{"compound": "Na3CrF6", "space_group": "R-3", "method": "hybrid DFT (HSE06)", "volume [Å³ per atom]": 13.5, "expt.": "Na3CrF6 (P21/c): volume = 12.39 Å³/atom (diffraction)"}
{"compound": "PbGeS2", "space_group": "P2_1/c", "method": "r2SCAN+rVV10", "volume [Å³ per atom]": 23.8}
{"compound": "LiCu2As", "space_group": "F-43m", "method": "DFT (PBEsol)", "volume [Å³ per atom]": 12.7}
{"compound": "CaLaAg2O4", "space_group": "P4/mmm", "method": "DFT (r2SCAN)", "volume [Å³ per atom]": 14.4}
{"compound": "Fe8Co3Au", "space_group": "P4/mmm", "method": "DFT (r2SCAN)", "volume [Å³ per atom]": 12.1}
{"compound": "InAl2As3", "space_group": "Cmc21", "method": "r2SCANh", "volume [Å³ per atom]": 24.4}
{"compound": "SrMgZnTeO6", "space_group": "P-3", "method": "DFT (r2SCAN)", "volume [Å³ per atom]": 13.8}
{"compound": "TlSn2SbTe2", "space_group": "P-3m1", "method": "DFT (r2SCAN)", "volume [Å³ per atom]": 31.9}
{"compound": "Li4ScTi3O8", "space_group": "P-4m2", "method": "DFT (r2SCAN)", "volume [Å³ per atom]": 9.1}
{"compound": "FeTe", "space_group": "I-4m2", "method": "r2SCAN+rVV10", "volume [Å³ per atom]": 27.6, "expt.": "FeTe (P63/mmc): volume = 17.67 Å³/atom (diffraction)"}
{"compound": "Li3CrF6", "space_group": "R3", "method": "hybrid DFT (HSE06)", "volume [Å³ per atom]": 9.9}
{"compound": "LaSF", "space_group": "P4/nmm", "method": "DFT (r2SCAN)", "volume [Å³ per atom]": 19.1, "expt.": "volume = 19.09 Å³/atom (diffraction)"}